Computed values

We ran LDA on uvarovite garnet Ca3Cr2Si3O12 and found that its C33 is 319 GPa, its C44 is 83.8 GPa and its C66 is 83.8 GPa. In the lab, Ca3Cr2Si3O12 (Ia-3d) shows a C44 of 84 GPa (uvarovite, garnet, single crystal, 298 K).
We ran AM05 on quartz-type gallium arsenate and found that its lattice parameter a is 5.076 Å and its lattice constant c is 11.517 Å. Measurements on it find a = 4.986, c = 11.375 Å (173 K, diffraction).
When chalcopyrite silver indium sulfide is calculated with vdW-DF-cx, the volume is 24.2 Å^3/atom. When it is measured, the volume is 24.16 Å³/atom (diffraction).
We ran PBEsol, at 300 K with vibrations, on the crystal relaxed again in that on cubic Laves phase ZrMo2 and found that its volume is 17.9 Å^3/atom. In experiments on it, the volume is 18.36 Å³/atom (diffraction).
When B2 thallium chloride (on the r2SCAN+rVV10 structure) is calculated with r²SCAN+rVV10 with independent particles and r²SCAN+rVV10's gap, the ion-clamped dielectric constant is 5.48. Experimentally, it has an electronic permittivity of 5.1 (CsCl type, infrared reflectivity oscillator fit).
When cesium iodate (R3m) is calculated with PBEsol, the theoretical min. direct gap is 2.76 eV. Experiment gives CsIO3 (R3m) a band gap of 4.2 eV (powder).
When grossite calcium dialuminate is calculated with PBE0, the theoretical min. direct gap is 6.56 eV.
When zirconium silicon sulfide (P4/nmm) is calculated with revTPSS, the C33 is 218 GPa, the C44 is 93.5 GPa and the C66 is 139 GPa.
When hcp dysprosium (P63/mmc) is calculated with LAK (remark: 4f moments left out), the magnetization M is 0.68 μB/atom. Experiment gives it a saturation moment per atom of 10.2 μB (0 K).
We ran optB86b-vdW on Pd2ZrGa (Fm-3m) and found that its lattice parameter a is 6.413 Å. As measured, Pd2ZrGa (Fm-3m) has a = 6.375 Å (polycrystal, powder XRD).
When defect chalcopyrite zinc gallium selenide is calculated with HSE06+D3, the formation energy from the elements is -0.77 eV atom⁻¹.
We ran DD-r²SCANH with spin-orbit coupling on CsInTe2 (C2/c) (on the r2SCAN+rVV10 structure) and found that its theoretical Eg is 2.63 eV. When CsInTe2 (I4/mcm) is measured, the band gap is 2.16 eV.
We ran BLYP on Ni2NbAl (Fm-3m) and found that its lattice parameter a is 6.066 Å. Experiment gives Ni2NbAl (Fm-3m) a = 5.976 Å (experimental value quoted from da Rocha et al.).
When chromium(II) orthosilicate (Fddd) is calculated with r²SCAN+U, the volume is 11.0 Å^3/atom. Experimentally, it has a volume of 10.89 Å³/atom (diffraction).
When Ag2CrO4 (Pnma) is calculated with r²SCAN0, the formation energy from the elements is -0.93 eV atom⁻¹. Experimentally, it has a formation enthalpy of -731.74 kJ/mol, or -1.0834 eV/atom (298 K).
When cesium sulfate (Pnma) is calculated with HSE06, the theoretical min. direct gap is 6.86 eV.
We ran PBE0 on alpha-zinc phosphide and found that its formation energy from the elements is -0.29 eV atom⁻¹. In the lab, it shows a formation enthalpy of -165.3 kJ/mol (298 K).
We ran PET-OMat, Reuss's bound at 300 K, on a structure that the potential relaxed and DFT didn't on rock-salt TiN (Fm-3m) and found that its B0 is 263 GPa. In the lab, TiN (Fm-3m) shows a bulk modulus of 325 GPa (cubic).
When B20 PtAl is calculated with PBE, the volume is 14.8 Å^3/atom.
When K2Te (Fm-3m) is calculated with optB86b-vdW, the volume is 44.5 Å^3/atom. Experiment gives it a volume of 45.15 Å³/atom (diffraction).
We ran RPBE on Cr5Ge3 (I4/mcm) (remark: in its own antiferromagnetic order) and found that its magnetization M is 0.00 μB/atom.
We ran LAK on half-Heusler MnIrSn and found that its formation energy from the elements is -0.34 eV atom⁻¹.
We ran PBEsol on Ti2GaN (P63/mmc) and found that its shear modulus of a randomly oriented polycrystal is 118 GPa, its aggregate Young's modulus is 287 GPa, its isotropic Poisson's ratio is 0.221, its C11 is 323 GPa, its C12 is 87.2 GPa and its C13 is 106 GPa.
When perovskite BaZrS3 (Pnma) is calculated with r2SCAN, the lattice parameter a is 7.129 Å, the unit cell dimension b is 10.025 Å and the lattice constant c is 7.039 Å. Experiment gives it a = 7.064, b = 9.984, c = 7.022 Å (powder X-ray diffraction, on the paper's own axes).
We ran PBEsol on Na2Ti2As2O (I4/mmm) and found that its lattice parameter a is 4.021 Å and its lattice constant c is 15.238 Å. In experiments on Na2Ti2As2O (I4/mmm), a = 4.07, c = 15.288 Å (anti-K2NiF4 type).
When cesium tin(IV) iodide double perovskite is calculated with BEEF-vdW, the lattice parameter a is 12.196 Å. As measured, it has a = 11.534 Å (10 K, time-of-flight neutron powder diffraction).
When Cs2AgSbCl6 double perovskite (Fm-3m) is calculated with BLYP, the volume is 34.2 Å^3/atom. Experimentally, it has a volume of 30.32 Å³/atom (213 K, diffraction).
When D03 Fe3Ga is calculated with rev-vdW-DF2, the shear modulus of a randomly oriented polycrystal is 59.1 GPa, the aggregate Young's modulus is 160 GPa, the isotropic Poisson's ratio is 0.356, the C11 is 204 GPa, the C12 is 177 GPa and the C13 is 177 GPa.
When AuIn2 (Fm-3m) is calculated with BEEF-vdW, the volume is 26.3 Å^3/atom. In experiments on it, the volume is 22.91 Å³/atom (diffraction).
When monoclinic samarium oxide is calculated with revPBE+D3, the lattice parameter a is 14.252 Å, the unit cell dimension b is 3.613 Å, the lattice constant c is 8.863 Å and the beta is 100.03 °. As measured, it has a = 14.16, b = 3.621, c = 8.84 Å (powder X-ray diffraction, on the paper's own axes).
We ran PBEsol on rock-salt LiCl (Fm-3m) and found that its volume is 16.2 Å^3/atom. When it is measured, the volume is 17.00 Å³/atom (diffraction).
We ran LAK on zirconium tungstate (P213) and found that its volume is 17.9 Å^3/atom. When it is measured, the volume is 17.44 Å³/atom (diffraction).